Simulation summary

formula	space group	system	observed	functional	remark	result
AlB2-type zirconium boride	No. 191	-	-	DFT (PBEsol)	-	density of electronic states g(E) within roughly 0.4 eV on either side of the Fermi level 0.096 states/eV per atom
NbW	No. 65	neutral vacancy on the niobium sublattice, 32-atom supercell	-	DFT (PBE)	-	density of electronic states g(E) within roughly 0.4 eV on either side of the Fermi level 0.733 states/eV per atom
Hf$_{2}$CSn MAX phase	No. 194	carbon-site sulfur, sublattice concentration 1/8	-	r2SCAN meta-GGA	doubtful	density of electronic states g(E) within roughly 0.4 eV on either side of the Fermi level 0.305 states/eV per atom
TaWN$_{2}$	No. 25	tantalum-site titanium, sublattice concentration 1/8	-	DFT (PBEsol)	-	density of electronic states g(E) within roughly 0.4 eV on either side of the Fermi level 0.365 states/eV per atom
Al$_{2}$B$_{2}$PN$_{3}$	No. 6	-	-	PBE+D3(BJ)	doubtful	density of electronic states g(E) within roughly 0.4 eV on either side of the Fermi level 0.149 states/eV per atom
CrNbS$_{4}$	No. 187	-	-	rVV10	doubtful: a missing or small moment may come from starting with too little spin, or none	density of electronic states g(E) within roughly 0.4 eV on either side of the Fermi level 0.496 states/eV per atom
MnFeCo$_{6}$	No. 25	cobalt-site ruthenium (site 5 of 6), sublattice concentration 1/24	-	DFT (PBE)	doubtful	density of electronic states g(E) within roughly 0.4 eV on either side of the Fermi level 1.276 states/eV per atom; spin polarisation near the Fermi level -22.75 %; net μ$_{spin}$ per cell 33.49 Bohr magnetons; largest atomic spin magnetic moment 2.446 Bohr magnetons
TiWSi$_{4}$	No. 22	neutral vacancy on the titanium sublattice, 36-atom supercell	-	PW91	-	density of electronic states g(E) within roughly 0.4 eV on either side of the Fermi level 0.315 states/eV per atom
HfSiTe (hafnium silicon telluride)	No. 129	-	-	PBE+D3(BJ)	-	density of electronic states g(E) within roughly 0.4 eV on either side of the Fermi level 0.191 states/eV per atom
HfPdBi	I4mm	neutral Hf-on-Bi antisite, 27-atom cell	-	DFT (PBE)	-	density of electronic states g(E) within roughly 0.4 eV on either side of the Fermi level 0.623 states/eV per atom
MoVS$_{4}$	No. 187	vanadium-site scandium, sublattice concentration 1/4	-	r2SCAN meta-GGA	doubtful: a missing or small moment may come from starting with too little spin, or none	density of electronic states g(E) within roughly 0.4 eV on either side of the Fermi level 0.297 states/eV per atom
δ′-niobium(III) nitride	No. 194	nitrogen-site sulfur, sublattice concentration 1/18	-	revPBE	-	density of electronic states g(E) within roughly 0.4 eV on either side of the Fermi level 0.232 states/eV per atom
CoNi$_{4}$Si$_{10}$	No. 71	nickel-site zinc (site 2 of 2), sublattice concentration 1/8	-	PW91	-	density of electronic states g(E) within roughly 0.4 eV on either side of the Fermi level 0.279 states/eV per atom
L12 Fe$_{3}$Pt	-	-	ordered moment = 2.7 μB (for Fe)	DFT (PBEsol)	-	density of electronic states g(E) within roughly 0.4 eV on either side of the Fermi level 1.117 states/eV per atom; spin polarisation near the Fermi level -39.00 %; largest atomic spin magnetic moment 2.658 Bohr magnetons
NbWCN	Pmm2	-	-	DFT (PBE)	-	density of electronic states g(E) within roughly 0.4 eV on either side of the Fermi level 0.127 states/eV per atom
ordered Hf$_{0.5}$Ti$_{0.5}$Si	No. 26	neutral titanium interstitial, 32-atom supercell	-	DFT (PBE)	-	density of electronic states g(E) within roughly 0.4 eV on either side of the Fermi level 0.382 states/eV per atom
SrPt2	Fd-3m	-	-	DFT (PBEsol)	-	density of electronic states g(E) within roughly 0.4 eV on either side of the Fermi level 0.562 states/eV per atom
Hf$_{3}$CN$_{2}$	No. 164	nitrogen-site boron, 25% B-doped	-	DFT (PBE)	-	density of electronic states g(E) within roughly 0.4 eV on either side of the Fermi level 0.282 states/eV per atom
WRuIr$_{2}$O$_{8}$	No. 65	-	-	revTPSS	-	density of electronic states g(E) within roughly 0.4 eV on either side of the Fermi level 0.386 states/eV per atom
Zr3NbC4	R-3m	-	-	DFT (PBE)	-	density of electronic states g(E) within roughly 0.4 eV on either side of the Fermi level 0.243 states/eV per atom
RuAl$_{2}$B$_{6}$	No. 166	-	-	DFT (PBEsol)	-	density of electronic states g(E) within roughly 0.4 eV on either side of the Fermi level 0.405 states/eV per atom
TaRu$_{3}$	No. 221	neutral vacancy on the ruthenium sublattice, 32-atom supercell	-	DFT (PBEsol)	-	density of electronic states g(E) within roughly 0.4 eV on either side of the Fermi level 1.078 states/eV per atom
Ni$_{3}$Si (trinickel silicide)	No. 123	neutral vacancy on the nickel sublattice (site 2 of 2), +2% biaxial strain in the (001) plane, 32-atom supercell	-	DFT (PBE)	-	density of electronic states g(E) within roughly 0.4 eV on either side of the Fermi level 0.562 states/eV per atom
Co10AgPd3	Pm	-	-	DFT (PBE)	-	density of electronic states g(E) within roughly 0.4 eV on either side of the Fermi level 1.051 states/eV per atom; spin polarisation near the Fermi level -68.09 %; largest atomic spin magnetic moment 1.853 Bohr magnetons; ΔE$_{mix}$ vs. R$\bar{3}$m Co$_{5}$Pd$_{2}$ and R$\bar{3}$m Co$_{5}$Ag$_{2}$ 3.364 meV per atom